Simulation summary

| formula | space group | system | expt. | theory | volume [Å³/atom] |
|---|---|---|---|---|---|
| monoclinic B2 Ba2 O6 Sr1 | C2/m | - | - | r²SCAN | 14.7 |
| Ca3SiBr2 | C2/m | - | - | r2SCAN+rVV10 | 28.8 |
| triclinic P1 S4 Sb1 | P-1 | - | volume = 25.58 Å³/atom (293 K, diffraction) | r2SCAN+rVV10 | 25.6 |
| orthorhombic La1 Ru1 Si2 | Cmcm | no spin | - | r²SCAN | 19.4 |
| CoIn4 | Im-3m | - | - | r²SCAN | 22.9 |
| TaTc | Pm-3m | - | volume = 15.96 Å³/atom (diffraction) | r²SCAN | 15.9 |
| zincblende MgSe | - | - | - | r²SCAN | 26.3 |
| orthorhombic As1 Ga1 O4 | C2221 | - | As1 Ga1 O4 (P3121): volume = 13.61 Å³/atom (173 K, diffraction) | r²SCAN | 14.8 |
| orthorhombic Cd1 N1 Sc2 | Cmcm | - | - | r²SCAN | 16.5 |
| monoclinic O6 Si2 Sn1 | C2/c | - | - | r²SCAN | 12.1 |
| orthorhombic Au1 Ca1 | Cmcm | - | - | r²SCAN | 25.1 |
| monoclinic Ag1 Br4 I1 | C2/c | - | - | HSE | 40.4 |
| orthorhombic C1 Ti1 Zr1 | Pmmn | - | - | r²SCAN | 15.3 |
| monoclinic Ni3 Sb2 Te2 | Cm | - | - | GGA-PBEsol | 19.2 |
| orthorhombic Cu1 Li1 S2 | Cccm | - | - | r²SCAN | 16.0 |
| tetragonal Hf1 Hg1 | P4/nmm | - | - | r2SCAN+rVV10 | 21.0 |
| trigonal Br1 Nd1 Os1 | P-3m1 | - | - | vdW-DF-cx | 27.7 |
| cubic Ge1 Li1 Mn1 | F-43m | - | - | r²SCAN | 17.9 |
| Fe5Pt3 | Cmmm | - | - | r²SCAN | 13.6 |
| cubic Ir2 Li1 Si1 | Fm-3m | - | - | r²SCAN | 12.0 |
| monoclinic As1 Rh1 Sb1 | P21/c | - | - | r2SCANh | 19.5 |
| hexagonal O9 Sb2 Si3 | P63/m | - | - | r2SCAN+rVV10 | 13.4 |
| rhombohedral Te2 Tl1 Tm1 | R-3m | - | - | HSE06+D3 | 31.8 |
| tetragonal Al1 Cu1 Ge1 Te4 | I-4 | - | - | r2SCANh | 29.6 |